First-principles data

r2SCAN+D4 run on Ge2OS (P21) finished: formation energy = -0.68 eV per atom
PBEsol run on Sc2Pd2Pb (P4/mbm) finished: formation energy = -0.79 eV per atom
r²SCAN run on ZrTi2Ga (Amm2) finished: formation energy = -0.32 eV per atom
r2SCAN+rVV10 run on Ra2TeSe (R-3m) finished: formation energy = -2.11 eV per atom
r²SCAN run on K2CdP2O7 (C2/c) finished: formation energy = -2.34 eV per atom
r2SCAN+rVV10 run on Li5Pd8Pb3 (Pm-3m) finished: formation energy = -0.42 eV per atom
r2SCAN+rVV10 run on PbZnCl6 (C2) finished: formation energy = -1.09 eV per atom
PBE run on La3Ni4 (R-3m) finished: formation energy = -0.31 eV per atom
r²SCAN run on rock-salt chromium(III) nitride (Fm-3m) finished: formation energy = -0.86 eV per atom [measured: formation enthalpy -29.8 kcal/mol (298 K)]
PBE run on BaSrSi2 (Pmmn) finished: formation energy = -0.46 eV per atom
PBE run on BaTh2N3 (P-3m1) finished: formation energy = -1.32 eV per atom
PBE run on ThNi (Cmcm) finished: formation energy = -0.43 eV per atom
r²SCAN run on ZnMo6S8 (P1) finished: formation energy = -0.80 eV per atom
r2SCAN+rVV10 run on Ac3SbSe3 (Pnma) finished: formation energy = -2.01 eV per atom
r2SCAN+D4 run on germanous oxide (Pnma) finished: formation energy = -1.21 eV per atom [measured: GeO (phase not stated): formation enthalpy -261.9 kJ/mol, or -1.357 eV/atom (298.15 K, brown form)]
r²SCAN run on CaHf2Pd2 (I4/mmm) finished: formation energy = -0.61 eV per atom
r²SCAN run on NdRh4Ga4 (P4/nmm) finished: formation energy = -0.83 eV per atom
r²SCAN run on CuSe (F-43m) finished: formation energy = -0.19 eV per atom [measured: CuSe (P63/mmc): formation enthalpy -39.6 kJ/mol (at 298 K, by calorimetry)]
r²SCAN run on kesterite AZTS finished: formation energy = -0.50 eV per atom
r2SCAN+rVV10 run on Cs2ThB6O12 (R-3) finished: formation energy = -2.82 eV per atom
HSE06 run on Cs2HfS3 (Cmcm) finished: formation energy = -1.67 eV per atom
r2SCAN+rVV10 run on LuPt2Si2 (I4/mmm) finished: formation energy = -1.02 eV per atom
PBE run on Sr2Pt2Zn (Immm) finished: formation energy = -0.77 eV per atom
r2SCAN+rVV10 run on cesium hexabromostannate(IV) (P63mc) finished: formation energy = -1.45 eV per atom